Simulation summary

crystal & symmetry & lab value & theory & volume [Å³ per atom] \\
\hline
RbMgCl$_{3}$ (rubidium magnesium chloride) & Pm$\bar{3}$m & RbMgCl3 (P63/mmc): volume 25.54 Å³/atom (diffraction) & r2SCAN & 25.1 \\
antiperovskite Y$_{3}$AlC & - & - & LDA & 22.0 \\